{"compound": "ordered ZnSiP0.5Sb0.5As", "space_group": "C2", "method": "DFT-PBEsol", "calculated electronic band gap [eV]": 0.69}
{"compound": "titanium molybdenum carbide (Ti7MoC4)", "space_group": "R3m", "system": "neutral vacancy on the C sublattice (next to 6 Ti), 24-atom cell, from the pure elements", "method": "DFT-r2SCAN", "formation energy E_f [eV]": 3.04}
{"compound": "manganese platinum silicide (MnPt7Si2)", "space_group": "I4/mmm", "method": "DFT-PBEsol", "remark": "not the ground state", "C13 [GPa]": 180.2, "C33 [GPa]": 323.8, "C44 [GPa]": 78.28, "maximum local spin moment [Bohr magnetons]": 3.847, "VRH Poisson's ratio": 0.342, "longitudinal sound velocity v_l (polycrystalline) [km/s]": 4.591}
{"compound": "La3Ir8In", "space_group": "Cm", "system": "Ag substituting for Ir (site 2 of 4), 1 in 24", "method": "PET-OMat-S (machine-learned potential)", "remark": "doubtful", "substitutional energy [eV]": 0.64}
{"compound": "rubidium copper vanadium sulfide (RbCu2VS4)", "space_group": "Ama2", "system": "substitutional P impurity at the S site (next to 2 Cu and 1 V), 1 in 16", "method": "M08-HX", "calculated E_LUMO − E_HOMO [eV]": 3.069, "total spin magnetic moment of the cell [Bohr magnetons]": 1}
{"compound": "calcium magnesium sulfide (Ca2MgS3)", "space_group": "Immm", "system": "(100)-oriented surface, 11.6 Å film", "method": "DFT (LDA)", "VBM depth below vacuum [eV]": 4.82}
{"compound": "Ag5CuAl4 intermetallic", "space_group": "Pm", "system": "neutral vacancy on the Ag sublattice (site 5 of 5), 40-atom cell, from the pure elements", "method": "DFT-r2SCAN", "formation energy E_f [eV]": 0.82}
{"compound": "calcium zinc nitride (Ca2ZnN2)", "space_group": "I4/mmm", "method": "TPSS", "remark": "doubtful: it includes the strain energy of another functional's geometry", "E_f [eV atom⁻¹]": -0.72, "measured": "formation enthalpy -379 kJ/mol (298 K, calorimetry)"}